Simulation summary

At the r2SCAN+D3(BJ) level, GePBr in P6$_{3}$mc, #186 (external pressure of 1 GPa) shows an a of 3.598 Å, a unit-cell parameter c of 12.02 Å, a mass per unit volume of 4.521 g/cc, a mean nearest-neighbour (NN) spacing of 2.507 Å, a shortest P nearest-neighbour distance of 2.333 Å and a maximum first-shell bond length around phosphorus of 2.333 Å.

At the r²SCAN level, SnTi$_{2}$ in P6$_{3}$/mmc, #194 (uniaxial [11$\bar{2}$0] strain of +1.5%) shows an a of 4.725 Å, a unit-cell parameter c of 5.614 Å, a mass per unit volume of 6.492 g/cc, a mean nearest-neighbour (NN) spacing of 2.758 Å, a shortest Sn nearest-neighbour distance of 2.733 Å and a maximum first-shell bond length around tin of 3.095 Å. Measurements on unstrained SnTi2 (hP6, P63/mmc) find a = 4.65 Å.

At the r²SCAN level, VTiO$_{4}$ in C2/m, #12 shows an a of 12.19 Å, a b lattice parameter of 3.738 Å, a unit-cell parameter c of 6.454 Å, a mass per unit volume of 3.846 g/cc, a mean nearest-neighbour (NN) spacing of 1.823 Å and a conventional-cell β of 107.0 deg.

At the r²SCAN level, FeIr3 in I4/mmm shows an a of 3.812 Å, a unit-cell parameter c of 7.589 Å, a mass per unit volume of 19.05 g/cc and a mean nearest-neighbour (NN) spacing of 2.689 Å. In the lab, FeIr3 (chengdeite, Pm-3m) shows a density of 19.3 g/cm³ (X-ray density).

At the r²SCAN level, a sheet of VOCl shows an a of 3.328 Å, a b lattice parameter of 3.761 Å, a mean nearest-neighbour (NN) spacing of 2.103 Å and a thickness between the outermost atoms of 5.234 Å.

According to GGA-PBEsol, NiYO$_{3}$ in Pnma, #62 has an a of 5.492 Å, a b lattice parameter of 7.322 Å, a unit-cell parameter c of 5.128 Å, a mass per unit volume of 6.300 g/cc and a mean nearest-neighbour (NN) spacing of 1.987 Å.

According to r2SCAN+rVV10, W2MoS4Se2 in P-6m2 has an a of 3.214 Å, a unit-cell parameter c of 19.65 Å, a mass per unit volume of 7.086 g/cc and a mean nearest-neighbour (NN) spacing of 2.449 Å.

At the GGA-PBEsol level, In$_{2}$Bi$_{2}$AgAu$_{3}$ in Pmmm, #47 shows an a of 4.624 Å, a b lattice parameter of 4.677 Å, a unit-cell parameter c of 8.004 Å, a mass per unit volume of 12.91 g/cc and a mean nearest-neighbour (NN) spacing of 3.048 Å.

At the r²SCAN level, Pb4SSeTe2 in C2/m, #12 shows an a of 14.76 Å, a b lattice parameter of 4.458 Å, a unit-cell parameter c of 7.720 Å, a mass per unit volume of 7.932 g/cc, a mean nearest-neighbour (NN) spacing of 3.092 Å and a conventional-cell β of 100.0 deg.

At the GGA-PBEsol level, AuFeY$_{2}$ in P4/mmm, #123 ((001) biaxial strain, ε = -0.75%) shows an a of 3.381 Å, a unit-cell parameter c of 7.030 Å, a mass per unit volume of 8.901 g/cc, a mean nearest-neighbour (NN) spacing of 2.925 Å, a shortest Au nearest-neighbour distance of 3.058 Å and a maximum first-shell bond length around gold of 3.515 Å.

At the r²SCAN level, Sn$_{2}$NbTiAs$_{2}$ in P4mm, #99 shows an a of 3.834 Å, a unit-cell parameter c of 8.127 Å, a mass per unit volume of 7.340 g/cc, a mean nearest-neighbour (NN) spacing of 2.686 Å, a shortest Nb nearest-neighbour distance of 2.711 Å and a maximum first-shell bond length around niobium of 2.981 Å.

According to HSE06+D3, C$_{4}$H$_{12}$I$_{4}$N$_{2}$ in P$\bar{1}$, #2 (external pressure of 3 GPa) has an a of 6.295 Å, a b lattice parameter of 7.112 Å, a unit-cell parameter c of 7.787 Å, a mass per unit volume of 3.602 g/cc, a mean nearest-neighbour (NN) spacing of 1.356 Å and a shortest H nearest-neighbour distance of 1.030 Å. As measured, C4H12I4N2 (P-1) has a = 6.519, b = 7.495, c = 8.131 Å (single crystal, 295 K, single-crystal X-ray diffraction, on the paper's own axes).

According to HSE06+D3, beta-acetonitrile (C$_{2}$H$_{3}$N) (uniaxial [010] strain of +1.5%) (remark: doubtful: two programs disagree under rVV10) has an a of 5.977 Å. In experiments on C2H3N (Cmc21), a = 6.187, b = 5.282, c = 7.887 Å (206 K, diffraction, on the paper's own axes).

At the GGA-PBEsol level, Mn$_{2}$CaP$_{2}$ in I4/mmm, #139 ((001) biaxial strain, ε = -0.5%) shows an a of 3.793 Å, a unit-cell parameter c of 9.941 Å, a mass per unit volume of 4.922 g/cc, a mean nearest-neighbour (NN) spacing of 2.378 Å, a shortest Ca nearest-neighbour distance of 2.989 Å and a maximum first-shell bond length around calcium of 3.126 Å.

According to r²SCAN, Ga$_{7}$P$_{6}$Sb in R3m, #160 has an a of 3.922 Å, a unit-cell parameter c of 67.40 Å, a mass per unit volume of 4.416 g/cc and a mean nearest-neighbour (NN) spacing of 2.374 Å.

At the HSE level, WSnO4 in Pnna shows an a of 5.636 Å, a b lattice parameter of 11.73 Å, a unit-cell parameter c of 5.028 Å, a mass per unit volume of 7.323 g/cc, a mean nearest-neighbour (NN) spacing of 1.890 Å and a shortest W nearest-neighbour distance of 1.794 Å. As measured, it has a = 5.627, b = 11.649, c = 4.997 Å (diffraction, on the paper's own axes).